Simulation summary

| compound | space group | system | functional | remark | static relative permittivity | experiment |
|---|---|---|---|---|---|---|
| CaMgS2 | No. 63 | - | LDA | - | 18.6 | - |
| Sr2AlNbO6 | No. 87 | under uniaxial strain of +1.2% in the [110] direction | r2SCAN | doubtful | 26.9 | unstrained Sr2AlNbO6 (Fm-3m): static permittivity 18.7 (polycrystal, 90 K, capacitance bridge) |
| AlGa3P2Sb2 | C2 | - | r2SCAN | - | 13.2 | - |
| NaYO2 | No. 194 | under uniaxial strain of +2% in the [11-20] direction | r2SCAN | - | 14.8 | - |